{"compound": "Cu2HgI4", "space_group": "P-42m", "method": "DFT-PBEsol", "heat of formation [eV per atom]": -0.38}
{"compound": "Mg2Y3Sc", "space_group": "P4/mmm", "method": "DFT-PBEsol", "heat of formation [eV per atom]": -0.04}
{"compound": "Ge3C", "space_group": "P6_3mc", "method": "GFN1-xTB (tight binding)", "Debye temperature Θ_D from the average sound velocity [K]": 311.8}
{"compound": "LiZnAsO4", "space_group": "I-4", "system": "cell parameters taken from LiZnPO4", "method": "DFT-PBEsol", "lowest optical phonon frequency at Γ (imaginary shown as negative) [cm⁻¹]": 159.9}
{"compound": "ZrTi2Se6", "space_group": "P-3m1", "method": "LAK", "remark": "doubtful: so small a gap may close between the k-points", "computed VBM–CBM gap [eV]": 0.09}
{"compound": "V4GaGe", "space_group": "P4/mmm", "method": "SevenNet-l3i5 (machine-learned potential)", "mean atomic volume [Å³/atom]": 13.9}
{"compound": "InAlSe2Te", "space_group": "Cm", "system": "+0.8% biaxial strain in the (001) plane", "method": "TM", "DOS near E_F (about ±0.2 eV) [states/eV per atom]": 0.057}
{"compound": "Fr4BiAsSb4", "space_group": "Fmm2", "method": "TPSSh", "computed VBM–CBM gap [eV]": 0.79}
{"compound": "AlB3As4", "space_group": "R3m", "system": "pressure: 10 GPa", "method": "DFT-r2SCAN", "lowest optical phonon frequency at Γ (imaginary shown as negative) [cm⁻¹]": 68.37}
{"compound": "CsAuTe2Se", "space_group": "C2/c", "method": "DFT-PBEsol", "bulk modulus B_0 [GPa]": 16}
{"compound": "HfTiMoPd", "space_group": "P4mm", "method": "DFT-r2SCAN", "DOS near E_F (about ±0.2 eV) [states/eV per atom]": 0.636, "Fermi-surface average of v_F [10⁵ m/s]": 3.916}
{"compound": "V4SiGe3", "space_group": "R3", "method": "DFT-HSE06", "aggregate compressional wave velocity V_P [km/s]": 6.138, "polycrystalline transverse sound velocity [km/s]": 2.844, "Debye temperature Θ_D from the average sound velocity [K]": 398.6}
{"compound": "V3Mo2", "space_group": "Fmmm", "method": "DFT-HSE06", "computed VBM–CBM gap [eV]": 0.00}
{"compound": "Ta3NbVN5", "space_group": "P3m1", "method": "r2SCAN-L", "mean atomic volume [Å³/atom]": 10.5}
{"compound": "Sr2PtZn", "space_group": "P4/mmm", "method": "DFT-PBEsol", "orientation-averaged ρλ product [10⁻¹⁶ Ω m²]": 14.03, "ρ_0λ within the basal plane [10⁻¹⁶ Ω m²]": 14.02, "c-axis resistivity–mean free path product [10⁻¹⁶ Ω m²]": 14.05, "energy relative to the R3m phase [meV/atom]": 158.8, "ν_VRH": 0.277, "aggregate compressional wave velocity V_P [km/s]": 3.173}
{"compound": "NbFe4", "space_group": "I4/mmm", "method": "rVV10", "net magnetic moment μ [Bohr magnetons per atom]": 1.60}
{"compound": "Mo2N", "space_group": "Pmmn", "method": "DFT-HSE06", "heat of formation [eV per atom]": -0.28, "measured": "Mo2N (phase not stated): formation enthalpy -19.5 kcal/mol, or -0.2819 eV/atom (298 K)"}
{"compound": "L10 VPt", "system": "+2% [001] uniaxial strain", "method": "DFT-PBEsol", "mean atomic volume [Å³/atom]": 14.0, "measured": "unstrained VPt (P4/mmm): volume 14.08 Å³/atom (diffraction)"}
{"compound": "Ag2CdSiTe4", "space_group": "I-42m", "method": "DFT-r2SCAN", "mean atomic volume [Å³/atom]": 31.6}
{"compound": "Sr3Ag2Mg2P4", "space_group": "P-3m1", "method": "DFT-PBEsol", "computed minimum vertical band gap [eV]": 0.617}
{"compound": "SnGe2Pb2", "space_group": "Cm", "method": "HISS", "computed VBM–CBM gap [eV]": 0.00}
{"compound": "eta-Mn3N2", "space_group": "I4/mmm", "system": "-0.8% uniaxial strain along [001]", "method": "DFT-r2SCAN", "net magnetic moment μ [Bohr magnetons per atom]": 0.00}
{"compound": "CsSrBiBr6", "space_group": "P312", "method": "DFT-PBEsol", "lowest optical phonon frequency at Γ (imaginary shown as negative) [cm⁻¹]": 12.25, "one-third of the trace of the high-frequency dielectric tensor": 3.120, "polarization-averaged long-wavelength refractive index": 1.766, "birefringence (n_e − n_o)": -0.105}
{"compound": "TeBr3", "space_group": "Cm", "method": "r2SCAN+D3(BJ)", "remark": "without LO-TO splitting", "highest Γ-point phonon frequency [cm⁻¹]": 227}